Compound  Space group  System  Theory  Volume [Å3/atom]  expt.
cubic Al4SbAs3  P-43m  +0.75% biaxial strain parallel to (001)  r2SCAN  24.6  -
monoclinic B8N7P  Pm  -  PBEsol  6.5  -
hexagonal ScAl3C3  P6_3/mmc  uniaxial [0001] strain of -0.5%  PBEsol  11.5  unstrained ScAl3C3 (P63/mmc): volume 11.68 Å³/atom (diffraction)
monoclinic TaNO  C2/m  uniaxial [100] strain of -0.8%  MACE-MPA-0 (machine-learned potential)  13.8  unstrained TaNO (C2/m): volume 13.51 Å³/atom (diffraction)
trigonal AlWCO  P3m1  -  PET-OMAD-S (machine-learned potential)  11.5  -
orthorhombic ZrTeO4  Cmmm  -  MACE-MPA-0+D3(BJ) (machine-learned potential)  13.7  -
cubic YFe4Ni3O12  Im-3  -  PBE+U  10.4  -
cubic tungsten trisulfide (WS3)  Pm-3m  -  PET-MAD-S 1.6 (machine-learned potential)  25.3  -
tetragonal bismuth scandate (BiScO3)  P4mm  under an applied pressure of 5 GPa  SevenNet-0 (machine-learned potential)  13.9  BiScO3 (C2) at ambient pressure: volume 13.73 Å³/atom (diffraction)
Pt2Co2GeSi3  Pm  -  revPBE  14.2  -
LiRhSc2  Fm-3m  -  WC  17.2  -
antifluorite magnesium germanide  -  -  r2SCAN  21.5  -
tetragonal Ga2PSb  P-4m2  -  PBEsol  24.1  -
trigonal MgZnO2  P3m1  P3m1 ordered phase, 33% dissimilar pairs  MACE-MPA-0+D3(BJ) (machine-learned potential)  12.0  -
monoclinic SnHgZnO3  Cm  under an applied pressure of 8 GPa  PET-OMat-S (machine-learned potential)  13.4  -
hexagonal ZrCo3B2  P6/mmm  -  PBEsol  10.0  volume 10.39 Å³/atom (diffraction)
cubic In4Si3O12  I-43d  -  PBE  12.9  -
rock-salt ZrN  Fm-3m  -  rVV10  12.4  volume 11.99 Å³/atom (diffraction)
tetragonal Na6AsPSe8  P-4  -0.75% biaxial strain parallel to (001)  PBE  25.3  -
rhombohedral TeSO6  R-3  under an applied pressure of 1.5 GPa  PBE  10.2  -
B2 RuAl  Pm-3m  +1.2% biaxial strain in the (001) plane  r2SCAN  13.4  unstrained RuAl (Pm-3m): volume 13.39 Å³/atom (diffraction)
hexagonal RuCrCN  P6_3mc  under an applied pressure of 2.5 GPa  r2SCAN  9.1  -
NbW2Mo  P4mm  -  r2SCAN  16.3  -
orthorhombic TaNbP2  Imm2  uniaxial [010] strain of -1%  MACE-MPA-0 (machine-learned potential)  15.4  -